DFT results

rhombohedral TaTiC [R3m] by DFT (PBE) => E_f -0.63 eV/atom
wurtzite BeO [P6_3mc], pressure: 6 GPa by DFT-LDA => hole effective mass (harmonic mean over directions) 1.054 m_e
diamond cubic Si [Fd-3m], pressure: 3 GPa by PET-MAD-S 1.6 (machine-learned potential) => orientation-averaged phonon thermal conductivity at 300 K 167.0 W/(m K), directionally averaged lattice thermal conductivity at 300 K without isotope scattering 176.9 W/(m K); vs measured: Si (diamond cubic, Fd-3m) at ambient pressure: thermal conductivity = 150 W/(m K) (300 K)
B2 AgCd by DFT (PBEsol) => mean atomic volume 18.1 Å³ per atom; vs measured: volume = 18.46 Å³/atom (diffraction)
tetragonal ordered Cd0.5Zn0.5S [P-4m2] by PET-OMAD-S+D3(BJ) (machine-learned potential) (remark: without LO-TO splitting) => highest optical phonon frequency at Γ 317 cm^-1
B1 CaS, pressure: 3 GPa by GW (G0W0@LDA) => computed E_g 3.98 eV; vs measured: CaS (cubic, Fm-3m) at ambient pressure: band gap = 4.52 eV (single crystal, indirect, optical absorption)
beta′-AuZn, pressure: 20 GPa by rev-vdW-DF2 => density of states within about 0.2 eV of the Fermi energy 0.226 states/eV per atom, average v_F 14.80 10⁵ m/s, Drude plasma energy ħω_p averaged over directions 9.817 eV, direction-averaged ρλ 7.794 10⁻¹⁶ Ω m²
orthorhombic W2PdB2 [Immm] by DFT (PBEsol) => bulk elastic modulus 317 GPa
C15 CaIr2 [Fd-3m] by PET-OMAD-S (machine-learned potential) => mean atomic volume 17.5 Å³ per atom
wurtzite CdS [P6_3mc] by DFT (PBEsol) => mean atomic volume 24.8 Å³ per atom; vs measured: volume = 25.12 Å³/atom (diffraction)
cubic PbGe [F-43m] by PET-OMAD-S (machine-learned potential) (remark: without LO-TO splitting) => highest optical phonon frequency at Γ 180 cm^-1
B1 NaCl, pressure: 6 GPa by DFT (PBE) => mean atomic volume 19.5 Å³ per atom; vs measured: NaCl (Fm-3m) at ambient pressure: volume = 22.43 Å³/atom (diffraction)
layered LiRhO2 by DFT (PBEsol) => isotropic shear modulus μ (Hill approximation) 51.35 GPa, isotropic Young's modulus in the Voigt–Reuss–Hill (VRH) scheme 136.4 GPa, C11 261.1 GPa, C12 122.8 GPa, C13 76.82 GPa
nitratine (NaNO3) [R-3c], at 2.5 GPa by r2SCAN meta-GGA => lattice parameter a 5.007 Å, lattice constant c 15.60 Å, mass density 2.499 g/cm^3, avg. NN distance r_NN 1.467 Å, shortest Na–neighbor distance in the first coordination shell 2.310 Å, maximum first-shell Na–neighbour separation r_max 2.310 Å; vs measured: NaNO3 (R-3c) at ambient pressure: density = 2.26 g/cm³ (293 to 298 K); NaNO3 (soda niter (calcite type), R-3c) at ambient pressure: a = 5.07, c = 16.829 Å (298 K, X-ray diffraction)
hexagonal RbSnAs [P6_3mc] by PBE0@PBE (remark: doubtful: the step to a band edge, which was taken from another method's bands, may not hold here) => computed lowest direct bandgap 1.103 eV
Ba-I, pressure: 1.5 GPa by DFT-LDA => mean atomic volume 47.6 Å³ per atom; vs measured: Ba (Im-3m) at ambient pressure: volume = 63.44 Å³/atom (300 K, diffraction)
zinc-blende CdTe [F-43m] by DFT (PBE) => mean atomic volume 36.8 Å³ per atom; vs measured: volume = 34.01 Å³/atom (diffraction)
CsCl-type CoAl by r2SCAN meta-GGA => density of states within about 0.2 eV of the Fermi energy 0.358 states/eV per atom, average v_F 3.264 10⁵ m/s, Drude plasma energy ħω_p averaged over directions 3.801 eV, direction-averaged ρλ 19.55 10⁻¹⁶ Ω m²
B1 PbS, pressure: 2 GPa by PET-OMAD-S (machine-learned potential) => mean atomic volume 24.8 Å³ per atom; vs measured: PbS (Fm-3m) at ambient pressure: volume = 25.86 Å³/atom (120 K, diffraction)
L12 ScAl3 by DFT (PBEsol) => polycrystalline Poisson's ratio ν (Hill average) 0.177, longitudinal acoustic velocity (polycrystalline average) 7.895 km/s, polycrystalline transverse sound velocity 4.946 km/s, Debye temperature (elastic) 632.8 K; vs measured: Poisson's ratio = 0.22 (L1_2, 298 K)
trigonal SrAlGeH [P3m1] by PET-OMAD-S (machine-learned potential) => isotropic shear modulus μ (Hill approximation) 37.56 GPa, isotropic Young's modulus in the Voigt–Reuss–Hill (VRH) scheme 90.26 GPa, C11 130.9 GPa, C12 41.15 GPa, C13 22.84 GPa, C33 59.07 GPa
rock salt HfN [Fm-3m] by DFT (PBEsol) => density of states within about 0.2 eV of the Fermi energy 0.301 states/eV per atom, average v_F 11.02 10⁵ m/s, Drude plasma energy ħω_p averaged over directions 9.298 eV, direction-averaged ρλ 6.530 10⁻¹⁶ Ω m²; vs measured: HfN (Fm-3m): plasma energy = 8.01 eV (film, 295 K, Drude-Lorentz fit to published optical spectra)
cubic ZnS, uniaxially strained by -0.8% along [111] by Stillinger-Weber (force field) => mean atomic volume 19.7 Å³ per atom; vs measured: unstrained ZnS (F-43m): volume = 20.51 Å³/atom (diffraction)
trigonal ScAl2N3 [P3m1] by PBEsol on HSE06 bands + SOC => basal-plane μ_p at 300 K 10.37 cm² V⁻¹ s⁻¹, μ_h (∥ c, 300 K) 21.46 cm² V⁻¹ s⁻¹, hole mobility along the stress direction at 300 K 21.46 cm² V⁻¹ s⁻¹, mean transverse hole mobility μ_h (⊥ loading axis, T = 300 K) 10.37 cm² V⁻¹ s⁻¹
cubic NbIr3 [Pm-3m] by DFT (PBEsol) => C44 270.4 GPa, polycrystalline Poisson's ratio ν (Hill average) 0.236, longitudinal acoustic velocity (polycrystalline average) 5.837 km/s, polycrystalline transverse sound velocity 3.432 km/s, Debye temperature (elastic) 463.1 K
tetragonal Ta2Co [I4/mcm] by PET-OMAD-S (machine-learned potential) => bulk elastic modulus 207 GPa
hexagonal TiB2 by DFT (PBEsol) => density of states within about 0.4 eV of the Fermi energy 0.130 states/eV per atom, isotropic shear modulus μ (Hill approximation) 269.6 GPa, isotropic Young's modulus in the Voigt–Reuss–Hill (VRH) scheme 604.4 GPa, C11 676.0 GPa, C12 71.71 GPa, C13 110.5 GPa; vs measured: shear modulus = 263 GPa (isotropic average), Young's modulus = 551 GPa (hexagonal, ceramic, hot pressed), C11 = 660 GPa (single crystal, dynamic resonance), C12 = 56.5 GPa (single crystal, 300 K, rectangular parallelepiped resonance), C13 = 93 GPa (single crystal, dynamic resonance)
cubic Cu2O [Pn-3m], +1.5% isotropic strain within the (001) plane by GW (G0W0@LDA) => computed lowest direct bandgap 1.319 eV; vs measured: unstrained Cu2O (cubic, Pn-3m): band gap = 2.17 eV (298 K)
cubic ordered Cs0.75Rb0.25F [Pm-3m] by DFT (PBE) (remark: doubtful) => hole effective mass (harmonic mean over directions) 2.159 m_e
wurtzite ZnTe [P6_3mc] by PET-MAD-S 1.6 (machine-learned potential) => orientation-averaged phonon thermal conductivity at 300 K 24.75 W/(m K), 300 K lattice thermal conductivity (LTC) transverse to the c axis 24.19 W/(m K), lattice contribution to the c-axis thermal conductivity at 300 K 25.88 W/(m K), directionally averaged lattice thermal conductivity at 300 K without isotope scattering 25.85 W/(m K); vs measured: ZnTe (F-43m): thermal conductivity = 0.18 W/(cm K) (300 K, lattice part); ZnTe (cubic, F-43m): thermal conductivity = 0.18 W/(cm K) (300 K)
hexagonal TiNbN2 [P-6m2] by r2SCAN meta-GGA => direction-averaged ρλ 12.80 10⁻¹⁶ Ω m², ab-plane ρ × λ 10.38 10⁻¹⁶ Ω m², ρ_0 × λ (∥ c) 24.08 10⁻¹⁶ Ω m², polycrystalline Poisson's ratio ν (Hill average) 0.247, longitudinal acoustic velocity (polycrystalline average) 8.919 km/s, polycrystalline transverse sound velocity 5.169 km/s
MoCoCu2 [P4mm] by DFT (PBEsol) => bulk elastic modulus 207 GPa